{"formula": "Nb2ScMgN4", "sg": "No. 10", "xc": "r2SCAN", "magnitude of the Sc quadrupole coupling constant [MHz]": 1.51, "maximum scandium nuclear quadrupole resonance (NQR) frequency [MHz]": 0.322}
{"formula": "Cs3Cd2GeCl9", "sg": "P-3m1", "xc": "r2SCAN+rVV10", "minimum Cd–Cl interatomic distance [Å]": 2.61, "minimum Ge–Cl interatomic distance [Å]": 2.62, "minimum Cs–Cl interatomic distance [Å]": 3.69}
{"formula": "SrCuN", "sg": "C2/c", "xc": "r2SCAN", "G-modulus [GPa]": 33.8, "modulus of elasticity in tension [GPa]": 87.1, "Poisson's ratio": 0.29, "density [g/cm³]": 5.08, "inverse volume compressibility [GPa]": 68.3, "universal anisotropy factor AU": 0.14}
{"formula": "Au2ZnI4", "sg": "No. 121", "xc": "r2SCAN+rVV10 shifted to the HSE06 gap", "ordinary refractive index at 589 nm": 2.71, "refractive index n in the crystallographic c direction at λ = 589 nm": 2.55}
{"formula": "InCuCa", "sg": "No. 62", "xc": "r2SCAN", "real part of the dielectric function at 633 nm": -7.8, "imaginary part of the relative permittivity at 633 nm": 22}
{"formula": "Ir5Ni", "sg": "No. 59", "xc": "r2SCAN", "nickel 3d occupation number per atom": 8.8, "nickel 3d band centre (filled states only, Fermi level at zero) [eV]": -2.17, "iridium 5d occupation number per atom": 7.8, "iridium 5d band centre (filled states only, Fermi level at zero) [eV]": -4.00}
{"formula": "BaUPO2", "sg": "Cmcm", "xc": "r2SCAN", "magnetic moment per atom [μB per atom]": 0.00}
{"formula": "In2VHf3C2", "sg": "No. 156", "xc": "r2SCAN", "remark": "metallic, and in good metals electrons carry most of the heat", "B/G": 1.33, "longitudinal sound velocity vL [km s⁻¹]": 5.00, "shear sound velocity [km s⁻¹]": 3.06, "average sound velocity [km s⁻¹]": 3.38, "Debye temperature [K]": 394, "κph,min [W m-1 K-1]": 0.95}
{"formula": "ordered PtTe1.5Se0.5", "sg": "No. 12", "xc": "r2SCAN+rVV10", "unscreened free-electron (Drude) plasma energy [eV]": 3.21, "smallest eigenvalue of the unscreened plasma frequency tensor [eV]": 3.12, "lowest bulk plasmon energy [eV]": 19.67, "negative of the ratio of the real to the imaginary part of the permittivity at 633 nm": 0.00, "solar absorptivity of the opaque material [%]": 40, "fraction of daylight transmitted by a 10-nm-thick film [%]": 17}
{"formula": "C12H12Cl4Cu2N6", "sg": "C2/c", "xc": "r2SCAN+rVV10", "B/G": 1.89, "longitudinal sound velocity vL [km s⁻¹]": 3.57, "shear sound velocity [km s⁻¹]": 1.99, "average sound velocity [km s⁻¹]": 2.21, "Debye temperature [K]": 293, "κph,min [W m-1 K-1]": 0.83}
{"formula": "In3Pd2Ba2", "sg": "No. 12", "xc": "r2SCAN", "second-order elastic constant C44 [GPa]": 38.0, "second-order elastic constant C55 [GPa]": 20.2, "second-order elastic constant C66 [GPa]": 13.8, "second-order elastic constant C15 [GPa]": -2.4, "second-order elastic constant C25 [GPa]": 1.4, "second-order elastic constant C35 [GPa]": 11.4}
{"formula": "Ga3RuY10", "sg": "No. 194", "xc": "r2SCAN", "volume per atom [A^3/atom]": 27.0}
{"formula": "C29H33BNO2P", "sg": "No. 1", "xc": "r2SCAN+rVV10", "second-order elastic constant C11 [GPa]": 13.7, "second-order elastic constant C12 [GPa]": 8.6, "second-order elastic constant C13 [GPa]": 11.5, "second-order elastic constant C22 [GPa]": 15.7, "second-order elastic constant C23 [GPa]": 7.4, "second-order elastic constant C33 [GPa]": 15.5}
{"formula": "CrCuKSe2S", "sg": "No. 11", "xc": "r2SCAN", "potassium 3p occupation number per atom": 6.0, "potassium 3p band centre (filled states only, Fermi level at zero) [eV]": -13.91, "copper 3d occupation number per atom": 9.6, "copper 3d band centre (filled states only, Fermi level at zero) [eV]": -2.55, "chromium 3d occupation number per atom": 4.7, "chromium 3d band centre (filled states only, Fermi level at zero) [eV]": -2.08}
{"formula": "Ce3Th2PaN6", "sg": "C2/m", "xc": "r2SCAN", "computed band gap [eV]": 0.00}
{"formula": "Ce3Ba4O10", "sg": "No. 139", "xc": "r2SCAN", "n-type DOS effective mass [m0]": 43, "effective density of states in the conduction band at 300 K [per cm³]": 7.1e+21, "energy separation between the two lowest conduction bands [eV]": 0.00, "effective mass (holes) [m0]": 4.7, "density-of-states mass md* for holes [m0]": 11, "effective density of states in the valence band at 300 K [per cm³]": 8.6e+20}
{"formula": "TaAg3O4", "sg": "No. 15", "xc": "r2SCAN", "average Bader volume per Ag atom [Å^3]": 18.8, "average Bader volume per Ta atom [Å^3]": 11.5, "average Bader volume per O atom [Å^3]": 14.0}
{"formula": "BaPtAg2", "sg": "R3m", "xc": "r2SCAN", "reflectance at 450 nm [%]": 46, "reflectance at 550 nm [%]": 42, "reflectance at 633 nm [%]": 44, "reflectance at 650 nm [%]": 44}
{"formula": "Pt7Sr2O18", "sg": "No. 2", "xc": "r2SCAN", "magnetic moment per atom [μB per atom]": 0.15}
{"formula": "SnCuTi", "sg": "No. 139", "xc": "r2SCAN", "ΔEf [eV/atom]": -0.17}
{"formula": "V2PbSr2O8", "sg": "No. 160", "xc": "r2SCAN shifted to the HSE06 gap", "refractive index n (λ → ∞)": 2.10, "high-frequency dielectric constant ε∞": 4.41, "index of refraction at 589 nm": 2.16, "Δn(λ → ∞)": 0.029, "birefringence Δn at 589 nm": 0.029, "Abbe number Vd": 25}
{"formula": "Ce2Se3O9", "sg": "No. 62", "xc": "r2SCAN+U", "n-type DOS effective mass [m0]": 18, "effective density of states in the conduction band at 300 K [per cm³]": 1.9e+21, "E(next same-spin CB) − E(lowest CB) [eV]": 0.00, "energy offset to the CBM of the other spin channel [eV]": 0.35, "density-of-states mass md* for holes [m0]": 17, "effective density of states in the valence band at 300 K [per cm³]": 1.8e+21}
{"formula": "AgNiSb6", "sg": "No. 12", "xc": "r2SCAN+rVV10", "N(EF) with SOC [per eV per atom]": 0.49}
{"formula": "Sn2FeSr3O9", "sg": "No. 164", "xc": "r2SCAN+U", "EFG Vzz (Fe) [×10²¹ V/m²]": 0.47, "η of the EFG at Fe": 0.00, "EFG Vzz (Sn) [×10²¹ V/m²]": -1.27, "η of the EFG at Sn": 0.00}
{"formula": "C2H5N4O3PZn", "sg": "No. 15", "measured": "volume 11.26 Å³/atom (298 K, diffraction)", "xc": "r2SCAN+rVV10", "volume per atom [A^3/atom]": 10.6}
{"formula": "Ti6AlGe", "sg": "P-6m2", "xc": "r2SCAN", "volume per atom [A^3/atom]": 16.2}
{"formula": "AgFeC2O6", "sg": "No. 148", "xc": "r2SCAN+U shifted to the HSE06 gap", "computed optical absorption onset relative to Eg [eV]": 0.06, "energy at which direct absorption first reaches 10 per micrometre [eV]": 2.75, "direct-transition absorption coefficient α(589 nm) [per μm]": 0.00, "theoretical maximum power conversion efficiency of a 0.5 μm thick solar cell from direct absorption [%]": 7.6}
{"formula": "Sr4InP", "sg": "C2/c", "xc": "r2SCAN", "plasma frequency [eV]": 0.94, "vF,rms [×10⁵ m/s]": 2.46, "bulk resistivity × electron mean free path [×10⁻¹⁶ Ω m²]": 160, "lowest Drude plasma frequency [eV]": 0.80, "maximum plasma frequency [eV]": 1.15, "ρλ product along the best axis [×10⁻¹⁶ Ω m²]": 119}
{"formula": "CaXe4F20As2", "sg": "No. 4", "xc": "r2SCAN+rVV10", "me* at 2° from a [m0]": 1.7, "me*[010] [m0]": 2.0, "electron effective mass me* at 2° from the (001) normal [m0]": 5.4}
{"formula": "Ba2ZnSb2", "sg": "Ibam", "xc": "r2SCAN+rVV10", "ΔEf [eV/atom]": -1.07}
{"formula": "Ga3Pt4Ca2Ge", "sg": "No. 115", "xc": "r2SCAN", "computed SOC-corrected band gap [eV]": 0.00}
{"formula": "CuSmSb2", "sg": "No. 129", "xc": "r2SCAN", "samarium 5d occupation number per atom": 2.3, "samarium 5d band centre (filled states only, Fermi level at zero) [eV]": -2.72, "copper 3d occupation number per atom": 9.8, "copper 3d band centre (filled states only, Fermi level at zero) [eV]": -3.17, "antimony 5s occupation number per atom": 1.6, "antimony 5s band centre (filled states only, Fermi level at zero) [eV]": -9.62}